First-principles data

formula & symmetry & system & theory & remark & result & experiment \\
\hline
LaHf2CoIr & Cmcm, #63 & - & PBEsol+DMFT & - & calculated band gap 0.00 eV & - \\
LiO8 & P-1, #2 & - & HSE06+D3(BJ) & - & density of states within about 0.2 eV of the Fermi energy 0.122 states/eV per atom & - \\
Al4P3N & Pm-3m, #221 & - & HSE06 hybrid DFT & - & density of states within about 0.4 eV of the Fermi energy 0.188 states/eV per atom; polycrystalline shear modulus in the Voigt-Reuss-Hill approximation 83.36 GPa; Hill-averaged Young's modulus 206.8 GPa; maximum zone-centre phonon frequency ω_max of the modelled cell 406.7 cm^-1; Poisson's ratio (Hill) 0.241; isotropic aggregate VP 8.813 km s⁻¹ & - \\
Ca3YLu2Rh6 & Cmmm & - & HSE06 hybrid DFT & - & average volume per atom 19.5 Å3/atom & - \\
Ti2ZrVGe2 & P-4m2 & -0.5% biaxial strain in the (001) plane & DFT (PBEsol) & without LO-TO splitting & highest-frequency Γ mode without LO–TO splitting 324 cm^-1 & - \\
ordered AlAs0.25Sb0.75 & P-4m2, #115 & -2% uniaxial strain along [100] & HSE06 hybrid DFT & - & calculated band gap 1.44 eV & - \\
In4GaAsSb4 & Imm2 & +1.2% biaxial strain in the (001) plane & r2SCAN meta-GGA & - & distance from Sb to its farthest first-shell neighbor 2.829 Å; perpendicular strain ε⊥ along the (001) normal -1.252 % & - \\
Zn2SnSe4 & I-4, #82 & at 3 GPa & DD-RSH-CAM & - & calculated direct band gap 2.104 eV & - \\
CsTlSe & P4/nmm & - & r²SCAN+rVV10 & - & calculated band gap 1.33 eV & - \\
MgGa2Se2STe & P1, #1 & - & DFT (PBEsol) & - & bulk modulus B0 34 GPa & - \\
NaYW2O8 & I-4, #82 & - & DFT (PBEsol) & - & lowest optical-branch frequency at the BZ center (negative for an imaginary mode) 75.61 cm^-1; average electronic part of the relative permittivity 4.097; long-wavelength index of refraction (isotropic average) 2.024; birefringence n∥ − n⊥ relative to the optic axis 0.013 & - \\
LiO & P42/mnm & at 3 GPa & r2SCAN meta-GGA & without LO-TO splitting & highest-frequency Γ mode without LO–TO splitting 882 cm^-1 & LiO (P63/mmc) at ambient pressure: highest zone-centre phonon 790 cm⁻¹ (powder, Raman) \\